First-principles data

Formula; Space group; Case; Method; Remark; Result; experiment
Ac3MgIr; R3m; -; r²SCAN+rVV10; -; calculated E_g 0.00 eV; -
L21 Ru2VSi; -; no spin; DFT (r2SCAN); -; E_f -0.60 eV/atom; -
CrZr30TiO15N33; P1, #1; -; DFT (r2SCAN); -; "ρ 5.69 g/cc; decomposition energy ΔE_d (compound minus competing phases) 39 meV/atom; cohesive energy of the solid 7.04 eV/atom"; -
half-Heusler TiPtGe; F-43m, #216; -; hybrid DFT (HSE06); -; calculated E_g 1.65 eV; -
Cs8Li4Ga3AlAs8; C2, #5; -; HSE06+D3; -; "calculated minimum direct band gap 1.48 eV; calculated E_g (with SOC) 1.34 eV; ρ 5.03 g/cc; decomposition energy ΔE_d (compound minus competing phases) 13 meV/atom"; -
Mn4N3; Cmmm, #65; -; DFT (r2SCAN); -; "maximum local magnetic moment 3.26 μB; J_s 0.05 T; abs(P(E_F)) 12 %; energy advantage of parallel spin alignment over the best alternative arrangement -251 meV per magnetic atom"; -
CsSiTe2; C2/m, #12; -; DFT (r2SCAN); -; E_f -0.64 eV/atom; -
LaAg3Al4O12; Im-3, #204; -; hybrid DFT (HSE06); -; calculated minimum direct band gap 2.73 eV; -
Ba2AuO3; Cmcm; neutral O vacancy; r²SCAN+rVV10; -; net moment change per monovacancy (ΔM_vac) 0.00 μB; -
zirconium disulphide; Fd-3m, #227; -; r²SCAN+rVV10; -; "Wulff-shape surface energy Σγ_hkl A_hkl/ΣA_hkl 0.76 J/m2; Wulff area fraction of the main facet family 54 %; flatness of the Wulff construction 1; elongation ratio of the Wulff shape 1; sphericity Ψ of the equilibrium particle shape 0.93; nanoparticle formation energy (size 5 nm) -1.644 eV/atom"; -
BaIn2Se2; R-3m; -; r²SCAN+rVV10; -; K_0 35 GPa; -
RbNbO3; P4mm; -; HSEsol; -; net spin moment 0.00 μB/atom; -
TiGeO4; I-4m2, #119; -; DFT (r2SCAN); -; net spin moment 0.00 μB/atom; -
Na13Nb4O17; P-1, #2; -; DFT (r2SCAN); -; volume per atom 12.1 Å3/atom; -
Na3La(O2)3; P1, #1; -; DFT (r2SCAN); -; "hole self-trapping energy 1.35 eV; hole polaron level above the VBM 2.80 eV; O-centered hole polaron level depth 2.80 eV"; -
Lu3Hf2N5(0 0 1) surface; I4/mmm, #139; slab: large; DFT (r2SCAN); -; r²SCAN ΔE_ads(H) -0.32 eV; -
Hf2AlN MAX phase(0001) surface; -; -; DFT (r2SCAN); on the Hf side of (0001), with the saddle 0.62 eV below the gas; r2SCAN activation energy for H2O dissociation from the gas phase 0.00 eV; -
Y4PoTe5; F222, #22; -; r²SCAN+rVV10; -; K_0 35 GPa; -
TlAcS2; R-3m, #166; -; r²SCAN+rVV10; -; net spin moment 0.00 μB/atom; -
LiRh3Ga2; P-6m2, #187; -; DFT (r2SCAN); -; volume per atom 13.6 Å3/atom; -
LuAsO3; Pnma, #62; -; DFT (r2SCAN); -; K_0 124 GPa; -
barium zirconium oxide; I4/mcm, #140; -; HSEsol; -; "calculated minimum direct band gap 4.74 eV; calculated E_g (with SOC) 4.71 eV; ρ 6.38 g/cc; decomposition energy ΔE_d (compound minus competing phases) -50 meV/atom"; "BaZrO3 (cubic perovskite, Pm-3m): smallest direct gap 4.86 eV (UV-visible transmittance), band gap 5.3 eV; BaZrO3 (cubic, Pm-3m): density 6.26 g/cm³ (theoretical density)"
Mo5Os4Ir15; C2/m, #12; -; DFT (r2SCAN); -; K_0 373 GPa; -
potassium octafluorotantalate(V); P6_3mc, #186; -; DFT (r2SCAN); -; volume per atom 15.2 Å3/atom; volume 15.53 Å³/atom (298 K, diffraction)